formula; symmetry; case; method; calculated lowest direct bandgap [eV]; lab value
ordered GaSe0.5S0.5; P3m1, #156; -; GW (G0W0@PBE); 2.075; -
Ge4S2SeTe; Pm, #6; (001) biaxial strain, ε = +2%; HSE06@PBE; 1.270; -
ordered ZnS0.5Se0.5; P3m1, #156; (0001) biaxial strain, ε = -0.8%; GGA-PBEsol; 1.417; -
bromellite (BeO); -; (0001) biaxial strain, ε = -0.5%; LDA; 8.136; unstrained BeO (wurtzite, P63mc): band gap 10.6 eV
alpha-PbO2-type GeO2; Pbcn; -; GGA-PBE; 1.492; GeO2 (rutile, P42/mnm): band gap 4.6 eV
ordered In0.5Ga1.5O3; Cm, #8; (100) biaxial strain, ε = +2.4%; vdW-DF-C09; 1.168; In0.5Ga1.5O3 (alloy, monoclinic beta-Ga2O3 type (dominant), C2/m): band gap 4.55 eV (film)
Al2GaYN4; C2/m, #12; uniaxially strained by +1% along [100], zero transverse strain; HSE06@PBE; 3.094; -
defect chalcopyrite Ga2CdS4; -; -; GGA-PBE; 2.116; smallest direct gap 3.44 eV (direct, optical absorption)
ZrHfS2Se2; P3m1, #156; -; HSE06@PBE; 2.266; -
ZnCdGeO4; Pmma, #51; keeping the CdZnSnO4 lattice; HSEsol; 1.663; -
ZnSnO2; P4mm, #99; -; HSE06@PBE; 2.492; -
Ga3As3H2; -; atomically thin sheet; HSE06@PBE; 1.524; -
ordered Sb2Te0.75Se2.25; Pm, #6; +1% strain applied along the [010] axis; r2SCAN+D4; 0.707; -
h-BN; P63/mmc; +3.6% uniaxial strain along [1-100]; HSE06@PBE; 4.670; BN (hexagonal (layered), P63/mmc): smallest direct gap 6.42 eV (film, 300 K, photocurrent excitation spectroscopy)
ordered Hf0.5Ti0.5O2; P2_1/c, #14; -; optB88-vdW; 2.152; -
ordered Al0.5Ga0.5N; P4/mmm, #123; uniaxially strained by +1% along [110], zero transverse strain; GGA-PBE; 2.119; -
GaInSSe; Pm, #6; uniaxially strained by +1.5% along [100], zero transverse strain; PBE0@PBE; 1.971; -
SrAl2ZrO6; P4/mmm; at 6 GPa; HSE06@PBE; 4.341; -
cubic WNa2O4; -; -; r2SCAN0; 7.890; -
Pb3SO6; Cmcm, #63; -; PBE0@PBE; 4.633; -
Ca6As2Cl3Br3; P-4m2, #115; -; PBE0; 3.258; -
trigonal Ge2Sb2Te5; -; +2% strain applied along the [1-100] axis; PBE0@PBE; 0.923; unstrained Ge2Sb2Te5 (hexagonal, P-3m1): optical gap 0.5 eV
Ca4NaAsO3; P-6m2, #187; -; PBE0@PBE; 2.410; -
Mo3CrO12; Pm, #6; -; GGA-PBE; 1.306; -